DFT results

[PBE0@PBE] rhombohedral LaNaOSe (112̄0) surface [R3m], 16.0 Å film: ionization energy = 4.9 eV
[DFT (PBEsol)] rhombohedral ordered PbTe₀.₅S₀.₅ (112̄0) surface [R3̄m], 10.9 Å film: ionization energy = 4.5 eV
[DFT (PBEsol)] orthorhombic Al₄CdZnO₈ [Amm2]: conduction-band effective mass = 0.31 mₑ
[DFT (PBE)] monoclinic CoFeW₄B₄ [C2/m]: electronic density of states near the Fermi level (within about 0.4 eV) = 0.528 states/eV per atom, mixing energy relative to W₂FeB₂ and W₂CoB₂ in the Immm structure = 0.808 meV/atom
[RPBE] anatase-type zirconia: computed minimum vertical band gap = 4.237 eV; vs measured: ZrO2 (monoclinic, P21/c): smallest direct gap 5.3 eV (electron energy loss spectroscopy)
[DFT-LDA] Mg3ZnO4 [Pmm2], F substituting for O (site 3 of 4), 1 in 16 (remark: doubtful: it includes the strain energy of another functional's geometry): energy of substitution = 1.0 eV
[DFT (PBEsol)] rutile MgF2 [P42/mnm] (remark: doubtful: it includes the strain energy of another functional's geometry): formation energy per atom = -3.5 eV/atom; vs measured: formation enthalpy -1124.2 kJ/mol (sellaite, 298.15 K)
[SCAN] zinc-blende gallium arsenide (1 1 0) surface, 4.0 Å film: ionization energy = 5.4 eV; vs measured: ionisation energy 5.5 eV (zinc blende, single crystal, (110) face, cleaved in UHV)
[PBE+U] cubic perovskite strontium titanate: mean atomic volume = 12 Å³/atom; vs measured: volume 11.91 Å³/atom (diffraction)
[DFT (PBEsol)] tetragonal CuO (cupric oxide) [P4₂/mmc], (1 0 1) face, 7.7 Å film (remark: doubtful: it includes the strain energy of another functional's geometry): surface energy per unit area = 0.8 J m⁻²
[DFT (PBE)] Al (aluminum), (111) film, about 12 Å thick, with Cu for the outermost Al: WF = 4.6 eV
[MACE-MPA-0 (machine-learned potential)] tetragonal Ni₂BaP₄ [I4/mmm], Ca_Ba defect, 1 in 4: energy of substitution = 0.8 eV
[DFT (PBEsol)] Cu₂S (copper(I) sulfide), (001) film, about 8 Å thick, with Au for the outermost Cu: EA = 3.9 eV
[HSE06 hybrid DFT] monoclinic MnPS₃ (manganese phosphorus trisulfide) [C2/m], sheet, 2 layers (remark: not the ground state): largest atomic spin magnetic moment = 4.499 μ_B
[DFT-LDA] tetragonal NbTiSr₂O₆ [P4/mmm], neutral V_O defect (next to 2 Nb), 30-atom cell: average outward displacement of the defect's nearest neighbors = -0.103 Å, max. displacement of host atoms = 0.167 Å
[r2SCAN meta-GGA] monoclinic ordered WTe₁.₅S₀.₅ [Cm] (remark: doubtful: it includes the strain energy of another functional's geometry): formation energy per atom = -0.3 eV/atom
[rev-vdW-DF2] monoclinic Ga₂In₃Te₃Se₂ [C2/m]: electronic density of states near the Fermi level (within about 0.2 eV) = 0.433 states/eV per atom
[DFT-LDA] Sc3InAlN5 [I4mm], (110) surface, 8.8 Å film: mean nearest-neighbour (NN) spacing = 2.096 Å, z_max − z_min of the slab's atomic positions = 6.886 Å, minimum nearest-neighbour distance = 1.961 Å
[DFT-LDA] Sn2GeSeTe2 [P3m1], (11-20) surface, 4.3 Å film: computed minimum vertical band gap = 0.893 eV
[r2SCAN meta-GGA] LaRhIn5 [P4/mmm]: electronic density of states near the Fermi level (within about 0.4 eV) = 0.368 states/eV per atom
[HSE06@PBE] CuPt-ordered GaP₀.₅As₀.₅ (112̄0) surface, 4.0 Å film: computed minimum vertical band gap = 1.403 eV; vs measured: GaP0.5As0.5 (alloy, F-43m): smallest direct gap 2.04 eV (polycrystal, 1e+17 carriers per cm³, 300 K, electroreflectance)
[DFT (PBEsol)] Hf3TiC4 [P-1], Nb substituting for Hf (site 2 of 2), 1 in 12: lattice parameter a = 3.205 Å, cell length b = 5.539 Å, unit cell dimension c = 5.541 Å, mean distance between the dopant and its 6 nearest neighbours = 2.248 Å, change in cell volume per atom = -0.726 %
[r2SCAN+SOC] Ge [P63/mmc], (0001) surface, 17.4 Å film (remark: doubtful: it includes the strain energy of another functional's geometry): surface energy per unit area = 0.3 J m⁻²; vs measured: Ge (Fd-3m): surface energy 1.06 J/m² ({111} implied)
[DFT (PBEsol)] Cs4HfZrI7Br5 [P1] (remark: doubtful): hole effective mass m_h* harmonically averaged over directions = 0.744 mₑ
[PBE0@PBE] tetragonal ZnSrPF (1 0 0) surface [P4/nmm], 6.1 Å film: computed minimum vertical band gap = 2.341 eV
[DFT (PBE)] triclinic Mg₂CaSrO₈ [P1̄]: computed bandgap = 3.1 eV
[PET-MAD-S 1.6+D3(BJ) (machine-learned potential)] trigonal ordered ZnSe₀.₅Te₀.₅ [P3m1]: frequency of the lowest Γ-point optical mode (negative values denote imaginary frequencies) = 49.97 cm-1
[DFT (PBEsol)] monoclinic AlGa₄P₂N₃ [Cm]: computed bandgap = 0.0 eV
[r2SCAN+D3(BJ)] hexagonal ordered AlSe₀.₅S₀.₅ [P6̄m2], P_Se defect, 12.5% P: largest atomic spin magnetic moment = 0.166 μ_B
[r2SCAN meta-GGA] rhombohedral ScAlO₃ (scandium aluminate) [R3c], Pb_Al defect, 12.5% Pb: lattice parameter a = 5.149 Å, unit cell dimension c = 13.56 Å, mean distance between the dopant and its 6 nearest neighbours = 2.267 Å, change in cell volume per atom = 6.374 %
[WC] TiNbCoRu [Imma] (remark: doubtful: it includes the strain energy of another functional's geometry): formation energy per atom = -0.3 eV/atom
[PBE+D3(BJ)] In2GaAlSb4 [Pmm2] (remark: doubtful: the gap is so narrow that the bands may be crossed or inverted): computed bandgap = 0.1 eV